Computed values

compound & symmetry & system & theory & remark & result & measured \\
\hline
Mo2SSe2Te & No. 156 & neutral Se vacancy (V_Se) (site 2 of 2), 24-atom cell, from the pure elements & MACE-MPA-0+D3(BJ) (machine-learned potential) & - & formation energy E_f 2.99 eV & - \\
LaO3Y & No. 156 & (11-20) surface plane, 5.7 Å film & PBE0@PBE & - & calculated band gap Eg 4.58 eV & - \\
Ge3Pb2Sn & No. 119 & - & GGA-PBE & - & E_form 0.19 eV atom⁻¹ & - \\
LiH & Fm-3m & - & PET-MAD-S 1.6+D3(BJ) (machine-learned potential) & - & V/N 7.6 Å³/atom & volume 8.45 Å³/atom (diffraction) \\
cubic Laves phase Ni2Y & - & - & r2SCAN meta-GGA & - & V/N 15.1 Å³/atom & volume 15.26 Å³/atom (diffraction) \\
GeSi3TiZr & No. 21 & - & r2SCAN+D3(BJ)-ATM & - & V/N 15.6 Å³/atom & - \\
Al6CoCu2Ni & No. 156 & neutral Al vacancy (V_Al) (next to 6 Al, 3 Co and 3 Cu), 30-atom cell, from the pure elements & r2SCAN meta-GGA & - & formation energy E_f 2.95 eV & - \\
GaAlPAs & R3m & neutral P interstitial, 28-atom cell & DFT-LDA & doubtful: the moment doesn't fit the electron count, so bands are partly filled on this k-mesh & net magnetic moment of the simulation cell (spin only) 0.740 Bohr magnetons; largest atomic spin magnetic moment 0.297 Bohr magnetons & - \\